- trigonal Ga$_2$Mn$_2$Si (P$\bar{3}$m1, #164), -3% isotropic strain within the (0001) plane: PET-OMat-S (machine-learned potential) strain-induced change in total energy 20.26 meV per atom, average in-plane normal stress (+ tensile, − compressive) -7.553 GPa
- rhombohedral AuPd$_2$V (R$\bar{3}$m, #166): r2SCAN cell length a 2.781 Å, unit-cell parameter c 27.15 Å, crystallographic density D$_x$ 12.62 g/cm^3, nearest-neighbor distance averaged over all atoms 2.663 Å
- orthorhombic Pt$_3$Ti$_3$Ge$_2$Si (Imm2, #44), -1.6% isotropic strain within the (001) plane: PBEsol direction-averaged hole mass m$_h$ (harmonic mean) 0.692 m_0, strain-induced change in total energy 5.614 meV per atom, average in-plane normal stress (+ tensile, − compressive) -3.207 GPa
- HfTiBr6 (Fm-3m): TPSS (remark: not the ground state) magnetic moment 0.2 Bohr magnetons per atom
- rhombohedral Mg$_4$KAs$_3$ (R$\bar{3}$m, #166): HSE06 conduction-band effective mass 0.15 m_0
- C12H16Cl2AuN4O2 (P-1, No. 2), (001) plane strained biaxially by +0.8%: HSE06+D3(BJ) (remark: doubtful: the average over energy may be far from the value at the Fermi level itself, and can even change the other way) density of states N(E) averaged over approximately E$_F$ ± 0.4 eV 0.066 states/eV per atom
- tetragonal Cd$_3$Mg$_2$S$_5$ (I$\bar{4}$m2, #119), keeping the Mg$_2$Cd$_3$Se$_5$ lattice: PBEsol bulk elastic modulus 31 GPa
- triclinic PbSn$_3$Au$_2$Sr$_3$ (P$\bar{1}$, #2), ordered, space group P1, 0% unlike pairs: optB88-vdW (remark: doubtful: it includes the strain energy of another functional's geometry) energy per atom referenced to the Cm-ordered phase with 33% unlike pairs -0.347 meV per atom
- trigonal Al$_8$P$_4$As$_3$Sb (P3m1, #156): r2SCAN mean atomic volume 22 Å³ per atom
- triclinic C$_{32}$H$_{16}$B$_2$Co$_2$O$_8$ (P$\bar{1}$, #2), +3.6% strain along the [100] axis, no transverse cell relaxation: SG4 calculated bandgap 1.6 eV
- SrIr2O6 (P-31m), +0.75% uniaxial strain along [0001]: HSE06 calculated bandgap 0.0 eV
- LaCuPb (P63mc): r2SCAN cell length a 4.698 Å, unit-cell parameter c 7.989 Å, crystallographic density D$_x$ 8.909 g/cm^3, nearest-neighbor distance averaged over all atoms 2.894 Å, min. Cu–1NN distance 2.775 Å, longest Cu–neighbour distance in the first coordination sphere 3.410 Å
- tetragonal AgY$_4$Mg$_3$ (P4/mmm, #123): PET-MAD-S 1.6 (machine-learned potential) bulk elastic modulus 45 GPa
- Ba2Al2O5 (P4/mmm): HSE06 (remark: doubtful) direction-averaged hole mass m$_h$ (harmonic mean) 1.002 m_0
- Al2TaC2 (C2/m), Immm order: HSE06 calculated bandgap 0.0 eV
- Sr2UCu2S5 (C2/m), +3% uniaxial strain along [001], other dimensions held: PBEsol magnetic moment 0.2 Bohr magnetons per atom
- Pt2ZnPb2 (P-3m1): HSE06 (remark: without LO-TO splitting) ω$_{max}$(Γ) 187 cm⁻¹
- MnP-type IrSi (Pnma), +1.5% biaxial strain in the (001) plane: PBEsol mean atomic volume 14 Å³ per atom [measured: unstrained IrSi (Pnma): volume = 13.99 Å³/atom (diffraction)]
- RuIrCo4 (C2/m): SevenNet-l3i5 (machine-learned potential) mean atomic volume 13 Å³ per atom
- BaCu4Se3 (Cmcm), -1.5% biaxial strain in the (100) plane: r2SCAN strain-induced change in total energy 3.357 meV per atom, average in-plane normal stress (+ tensile, − compressive) -1.651 GPa
- monoclinic CoCaGe (C2/m, #12), under 6 GPa pressure: r2SCAN shear sound speed (polycrystalline) 2.734 km s⁻¹, θ$_D$ from the mean sound velocity 345.5 K
- TiSnO4 (P212121): r2SCAN mean atomic volume 12 Å³ per atom
- Mg3LuAl2N3O3 (C2/m): PBEsol bulk elastic modulus 184 GPa
- hexagonal Cd$_{12}$Gd$_3$La (P$\bar{6}$m2, #187): r2SCAN mean atomic volume 24 Å³ per atom